Simulation summary

PBEsol run on LaIr₂In₆Ga₃ [P6/mmm] finished: net magnetization = 0.00 μB/atom
r2SCAN run on ScNbRu₂ [Fm3̄m] finished: cell volume per atom = 15.9 Å³ per atom
r2SCAN run on Mg₆V₄As₂O₂₁ [C2/m] finished: cell volume per atom = 12.0 Å³ per atom
r2SCAN run on Si2ON2 [C2/c] finished: cell volume per atom = 8.0 Å³ per atom; vs expt.: Si2ON2 (Cmc21): volume 11.82 Å³/atom (diffraction)
Boltzmann equation in PET-MAD (on a structure that the potential relaxed and DFT didn't) run on Zn₂Ga₂Te₅ [Imm2], temperature: 300, grain: 50 finished: Λ at κ_cum/κL = 0.5 (MLP-based phonon BTE, 300 K) = 74.3 nm, average lattice thermal conductivity at 300 K for a grain size of 50 nm (BTE, machine-learning potential) = 2.3 W/m-K
PBE run on Bi₂CdS₄ [Fd3̄m] finished: lightest principal electron mass = 0.184 m_e, m*e along the heaviest axis = 0.184 m_e, electron density-of-states effective mass = 0.176 m_e, energy separation to the next conduction band at the CBM = 1.21 eV, hole effective mass in the lightest direction = 1.086 m_e, effective hole mass mh* along the direction of largest mass = 1.086 m_e
rev-vdW-DF2 run on Li2MgF4 [C2/m] finished: cell volume per atom = 11.3 Å³ per atom
r2SCAN run on Ba₅In₅Bi [P6̄m2] finished: cell volume per atom = 36.6 Å³ per atom
r2SCAN run on Mo₂RuB₂ [Immm] finished: computed energy band gap = 0.00 eV
r2SCAN run on CsCl-type ThBi finished: enthalpy of formation = -0.66 eV per atom
LDA run on Ba₂Sc₂Pb₂O [I4/mmm] finished: theoretical density = 7.20 g cm⁻³, DOS at EF = 0.07 per eV per atom
r2SCAN run on Hf3Rh5 [Pbam] finished: net magnetization = 0.00 μB/atom
r2SCAN run on Na₅Ir₂(HF₂)F₁₀ [P1̄], no spin finished: cell volume per atom = 12.9 Å³ per atom
r²SCAN with spin-orbit coupling run on KGeI₃ [Cc] finished: valence-band-edge valley splitting calculated with r²SCAN = 10 meV
HSE06+D3 run on CaMg₂As₂ [P3̄m1] finished: computed energy band gap = 1.81 eV
r²SCAN+rVV10 run on Ca₅Hg₃O₄Br₈ [Pm] finished: net magnetization = 0.00 μB/atom
r²SCAN+rVV10 run on Rb₂KO(NO₂) [I4cm] finished: enthalpy of formation = -1.09 eV per atom
r2SCAN run on Lu2PS [R-3m] finished: computed energy band gap = 0.00 eV
r2SCAN run on Nb₄BAs₃ [P6̄m2] finished: net magnetization = 0.00 μB/atom
HSE06 run on CsKO [F4̄3m] finished: computed direct band gap = 3.78 eV
r²SCAN+rVV10 run on rock salt RbH [Fm3̄m] finished: theoretical density = 2.73 g cm⁻³, formation energy with respect to competing phases = -82 meV atom⁻¹, E_coh = 1.86 eV per atom; vs expt.: density 2.6 g/cm³ (rock salt, direct determination), cohesive energy 1.82 eV per atom
r²SCAN+rVV10 run on CsScO2 [I-42d] finished: cell volume per atom = 20.3 Å³ per atom
r²SCAN, from the optical spectrum run on Mg₃Hg₂ [P4/mbm] finished: ωp,intra = 7.46 eV
r²SCAN+rVV10 run on PdHBr [P3m1] finished: enthalpy of formation = -0.10 eV per atom